Within PBEsol, face-centered cubic Ti is found to have a cell volume per atom of 16.7 Å³ per atom. When Ti (P63/mmc) is measured, the volume is 17.66 Å³/atom (diffraction).

Within PET-OMat-S (machine-learned potential), NbPtSi3Ti (Amm2, no. 38) is found to have a lowest optical phonon frequency at Γ (imaginary shown as negative) of 80.98 1/cm.